Computed values

| Compound | Symmetry | System | Theory | Remark | Result | observed |
|---|---|---|---|---|---|---|
| Cd2PbS2Te | P3m1 | - | PET-OMat-S (machine-learned potential) | without LO-TO splitting | highest optical phonon frequency at Γ 258 cm⁻¹ | - |
| Pb4SSeTe2 | P3m1 | - | r2SCAN+SOC | - | ΔH_f -0.35 eV/atom | - |
| Pb7S5SeTe | R3m | - | HSE06 | - | calculated VBM–CBM gap 0.85 eV | - |
| B20 NiSi | - | - | SCAN+rVV10 | - | volume 11.0 A^3/atom | NiSi (Pnma): volume = 12.10 Å³/atom (diffraction) |
| TeSe2 | C2 | -2.25% equibiaxial strain in (010), other strain components zero | PET-OMAD-S+D3(BJ) (machine-learned potential) | doubtful: it relaxed to a cell whose proportions differ from the given one's by over 8% | strain energy -5.218 meV atom⁻¹; ⟨σ_∥⟩ (tension positive) -2.615 GPa | - |
| GeBiO2I | I4mm | - | AM05 | - | ΔH_f -0.99 eV/atom | - |
| GaAl2As2Sb | Imm2 | +2.4% biaxial strain in the (010) plane | r2SCAN | - | longest center-to-vertex distance in the Al coordination polyhedron 2.678 Å; strain component in the direction normal to (010) -1.204 % | - |
| CoSn2 | Fm-3m | - | LDA | - | density of states within about 0.4 eV of the Fermi energy 0.547 states/eV per atom | - |
| rock salt MgSe | - | -4.5% uniaxial deformation along [111], cell otherwise fixed | DD-r2SCANH | - | calculated direct band gap 4.349 eV | unstrained MgSe (zinc blende, F-43m): band gap = 4.05 eV (300 K) |
| cubic NO2 | Im-3 | - | rVV10 | - | minimum optical phonon frequency ω_min at the Γ point (imaginary modes negative) 56.27 cm⁻¹ | - |
| Zr3SSe5 | P3m1 | at a pressure of 1 GPa | GFN1-xTB (tight binding) | doubtful: it relaxed to a cell whose proportions differ from the given one's by over 8% | minimum optical phonon frequency ω_min at the Γ point (imaginary modes negative) 21.62 cm⁻¹ | - |
| Hg2Zn3Se4Te | R3m | at a pressure of 4 GPa | MACE-MPA-0 (machine-learned potential) | - | volume 25.8 A^3/atom | - |
| Mg2Zn4Se5Te | P3m1 | - | PBEsol | doubtful | average ε_∞ 6.682; orientationally averaged refractive index in the long-wavelength limit 2.585 | - |
| K3NaAg2Te3 | Amm2 | - | r2SCAN+D4 | - | reciprocal of the direction-averaged inverse hole effective mass 0.281 m_e | - |
| RbKO | P42/mmc | - | MS-B86bl | - | reciprocal of the direction-averaged inverse hole effective mass 3.666 m_e | - |
| Zn2Sc2Zr | I4/mmm | lattice fixed to that of Mg2Sc2Zr | LDA | - | density of states within about 0.2 eV of the Fermi energy 1.082 states/eV per atom | - |